First-principles data

Cs2SnZn2Te4 [C2/m] / PET-MAD-S 1.6 (machine-learned potential) / K0: 21 GPa
LiO [Pnma], (010) surface, 9.8 Å film / HSE12s / calculated band gap Eg: 4.69 eV; vs measured: bulk LiO (P63/mmc): optical gap = 3.0 eV (powder, 295 K, UV/Vis diffuse reflectance)
SrNiSi3 [I4mm] / r²SCAN / formation energy from the elements: -0.45 eV per atom
WSTe [P6_3mc], nanosheet, layer number N = 1 / r²SCAN (remark: doubtful) / electron affinity (EA): 3.01 eV
Rb4GaI5 [I4], (100) surface, 16.9 Å thick film / SG4 / ionization potential (IP): 4.87 eV
CoPtCu4 [P-3m1], (10-10) surface, 6.7 Å thick film / HSE12s / density of states within about 0.2 eV of the Fermi energy: 0.272 states/eV per atom / degree of spin polarisation around EF: -8.79 % / highest spin moment of any atom: 2.163 μ_B
PbSe2 [I4/mcm], Pb-site Hf (Hf_Pb), substitution level 1/8 / MACE-MPA-0 (machine-learned potential) / substitutional energy: -2.03 eV
Ag3Cu [P4/nmm], (100) surface, 4.3 Å thick film / r²SCAN (remark: doubtful) / work function: 4.22 eV
Ga5AlAs4Sb2 [Pmm2], neutral Sb vacancy (next to 2 Al and 2 Ga), 24-atom cell / r²SCAN / average outward movement of the atoms coordinating the defect site: -0.182 Å / displacement d_max of the most displaced host atom: 0.677 Å
Co3PtAl4 [P4/mmm], Al-site Ge (Ge_Al), substitution level 1/16 / r²SCAN / a: 3.955 Å / unit cell dimension c: 6.195 Å / average bond length at the dopant site (13 nearest neighbors): 2.628 Å / ΔV_atom/V_atom: 0.278 %
CrPt3 [I4/mmm], neutral O interstitial, 32-atom cell / HISS / density of states within about 0.4 eV of the Fermi energy: 0.523 states/eV per atom / degree of spin polarisation around EF: -0.06 % / total spin moment ms of the cell: 0.650 μ_B / highest spin moment of any atom: 3.420 μ_B
Zr3TaTe8 [R-3m] / MS-PBEl / density of states within about 0.4 eV of the Fermi energy: 0.408 states/eV per atom
Mg2Nb2O7 [C2/m], (010) surface, 4.4 Å film / PBEsol / ionization potential (IP): 6.58 eV
La3Pt4Ge2 [C2/m] / r²SCAN / density of states within about 0.2 eV of the Fermi energy: 0.593 states/eV per atom
Co7Cu2Ag [Amm2] / PET-OMat-S (machine-learned potential) / volume: 11.8 Å³ per atom
InSbSe2 [R-3m] / PET-OMAD-S (machine-learned potential) / Voigt–Reuss–Hill shear modulus: 18.10 GPa / VRH Young's modulus: 48.27 GPa / elastic constant C11: 71.03 GPa / elastic constant C12: 30.45 GPa / elastic constant C13: 42.70 GPa / elastic constant C33: 61.91 GPa